DFT results

Within GFN1-xTB (tight binding), In7P5As2 in R3m, No. 160 is found to have a volume of 27.0 Å³ per atom. Measurements on ScAlO3 (Pnma) find a volume of 9.30 Å³/atom (293 K, diffraction). ScAlO3 in C2/c was studied in SevenNet-l3i5 (machine-learned potential), where its volume equals 9.7 Å³ per atom. Measurements on In2O3 (R-3c) find a volume of 12.61 Å³/atom (diffraction). Within WC, In2O3 in C2/m is found to have a volume of 13.4 Å³ per atom. In experiments on TiO2 (P42/mnm), the volume is 10.39 Å³/atom (diffraction). cubic titanium dioxide in Fm-3m, No. 225 was studied in SevenNet-l3i5 (machine-learned potential), where its volume equals 9.4 Å³ per atom. Within DFT (PBE), ordered Ta0.25Nb0.75C in C2/m, No. 12 is found to have a volume of 11.2 Å³ per atom. CuScCl4 in P2/m, No. 10 was studied in PBE+D3(BJ), where its volume equals 22.2 Å³ per atom. MgNiZn in Imma, No. 74 was studied in SevenNet-l3i5 (machine-learned potential), where its volume equals 14.6 Å³ per atom. Al2NP in P3m1 was studied in PET-OMat-S (machine-learned potential), where its volume equals 15.2 Å³ per atom.